monoclinic MgZnO2 (Pm), N_O (site 6 of 8), dopant: N, 12.5% by PBE => total spin moment m_s of the cell 1 μ_B
hexagonal Cu3Sn (P6_3/mmc), (0001) surface, slab thickness = 4.2 Å by PBEsol => surface formation energy 1.14 J/m²
orthorhombic Ga2AlAsSb2 (Imm2), (010) surface, slab thickness = 6.4 Å by PET-MAD-S 1.6+D3(BJ) (machine-learned potential) => surface formation energy 0.77 J/m²
C54 TiSi2 (Fddd), (100) surface, slab thickness = 3.6 Å by optB88-vdW (remark: doubtful: it includes the strain energy of another functional's geometry) => surface formation energy 1.96 J/m²
Bi3SbSeTe5 (Cm), (010) surface, 6.5 Å film by LDA (remark: doubtful: the cells may differ in a second way, such as a distortion that only some of them made, so their differences needn't come from the stated change) => calculated direct gap E_g,dir 0.280 eV
SrPtIn2 (Cmcm), (001) surface, 12.0 Å film by PBE => surface formation energy 0.79 J/m²
trigonal GaAlN2 (P3m1), neutral H_i, supercell of 36 atoms by PBE => calculated widest band gap in the vicinity of the Fermi level 2.528 eV, calculated occupied-unoccupied gap 0.000 eV
fluorite-type CoSi2 (Fm-3m), (111) surface, 15.3 Å film by r²SCAN+rVV10 => vacuum work function 5.29 eV [experiment: CoSi2 (Fm-3m): work function 4.77 eV (photoemission in ultrahigh vacuum)]
SnCO4 (I-4), (100) surface, 9.7 Å film by PBE => calculated direct gap E_g,dir 2.170 eV
NaH (Fm-3m), (110) surface, 3.4 Å film by revPBE+D3 => VBM depth below vacuum 4.38 eV
PbSn2SSe2 (P-3m1), (10-10) surface, 7.3 Å film by PBEsol => surface formation energy 0.39 J/m²
orthorhombic Na2NiO2 (Immm), neutral V_Ni, supercell of 35 atoms by r²SCAN => total spin moment m_s of the cell 2 μ_B, maximum atom-resolved spin moment 0.466 μ_B
cubic AlGa3Sb4 (P-43m) by PET-OMat-S (machine-learned potential) => E_form -0.14 eV/atom
stishovite (SiO2) (P42/mnm), (100) surface, 16.9 Å film by PBE => surface formation energy 0.98 J/m² [experiment: SiO2 (amorphous): mean surface energy 0.26 J/m² (siloxane (Si-O-Si) surface)]
FeB-type TiSi (Pnma) by RPBE => near-Fermi-level density of states (DOS, window half-width ≈ 0.2 eV) 0.310 states/eV per atom
GeSb2Te4 (R3m), sheet, 1 layer by HSE06 (remark: doubtful) => electron affinity (EA) 4.81 eV